Computed values

V5MgO12 (C2), under uniaxial strain of +2% in the [100] direction, other dimensions fixed by HSE => largest single-site spin moment (m_max) 2.207 μB, E_strain 1.798 meV per atom, uniaxial stress (+ tensile, − compressive) 2.082 GPa
K6Fe2O5 (Cm), +0.8% uniaxial strain along [001] by GGA-PBEsol => largest single-site spin moment (m_max) 3.181 μB, E_strain 0.087 meV per atom, uniaxial stress (+ tensile, − compressive) 0.270 GPa
Ga3Ni2LiO8 (Cm) by r²SCAN => largest single-site spin moment (m_max) 1.710 μB
ilmenite NiTiO3 (R-3), R-3 order with 25% unlike pairs by PBEsol+U => largest single-site spin moment (m_max) 1.701 μB; vs experiment: NiTiO3 (R-3): ordered moment = 2.25 μB (powder, for Ni, neutron diffraction)
RuLaBa2O6 (R-3), ε_[1-100] = -1.6%, uniaxial by r²SCAN => largest single-site spin moment (m_max) 2.099 μB, E_strain 0.042 meV per atom, uniaxial stress (+ tensile, − compressive) -0.291 GPa; vs experiment: unstrained RuLaBa2O6 (P-1): ordered moment = 1.96 μB (powder, for Ru, neutron diffraction)
γ-nickel orthosilicate, under uniaxial strain of -1.5% in the [111] direction, other dimensions fixed by MVS => largest single-site spin moment (m_max) 1.669 μB; vs experiment: unstrained Ni2SiO4 (Pnma): ordered moment = 2.03 μB (for Ni, 2 K, neutron powder diffraction)
Sr2MnWO6 (P21/c) by r²SCAN (remark: not the ground state) => largest single-site spin moment (m_max) 4.308 μB; vs experiment: ordered moment = 4.54 μB (for Mn, 2.4 K, neutron powder diffraction)
cubic perovskite strontium nickelate by r2SCAN+SOC (remark: doubtful) => largest single-site spin moment (m_max) 0.880 μB
MnCa2O3 (Immm) by HSE => largest single-site spin moment (m_max) 4.548 μB, median energy of optical transitions 10.80 eV
Pd4Fe (I4/m), up-up-down magnetic order by AM05 => largest single-site spin moment (m_max) 3.204 μB, ΔE vs. the FM-start solution 56.35 meV per Fe atom
TmCsO2 (R-3m) by r²SCAN => largest single-site spin moment (m_max) 1.894 μB
Fe2Pt (C2/m) by r²SCAN => largest single-site spin moment (m_max) 3.068 μB